Computed values

crystal  space group  case  experiment  theory  remark  result
trigonal In8N5P3  P3m1, trigonal  under biaxial strain of -1.5% in the (0001) plane  -  GGA-PBE  -  strain energy Es 4.550 meV per atom; mean in-plane stress (negative in compression) -2.421 GPa
tetragonal AgLi5O2S  P4/mmm, tetragonal  -  -  MACE-MPA-0 (machine-learned potential)  -  ΔEf -1.44 eV/atom
C49 HfSi2  Cmcm  -  -  GGA-PBEsol  -  N(E) within ~0.2 eV of EF 0.234 states/eV per atom
Ba3SrZr2Nb2O12  I4mm  +0.5% uniaxial strain along [001]  -  PET-OMAD-S (machine-learned potential)  -  V/N 14.0 Å³/atom
ZrSi5N8  I-4  -  -  HSE06@PBE  -  theoretical Eg 4.70 eV
orthorhombic AuF5Li2  Cmcm, orthorhombic  -  -  DFT-LDA  doubtful: it relaxed to a cell whose proportions differ from the given one's by over 8%  ΔEf -2.14 eV/atom
α-quartz germania  P3121, trigonal  -  volume = 13.53 Å³/atom (diffraction)  rigid-ion Morse (force field)  -  V/N 16.6 Å³/atom
monoclinic GeO8Sn3  C2/m, monoclinic  under biaxial strain of +3% in the (001) plane  -  HSE06@PBE  -  theoretical Eg 2.26 eV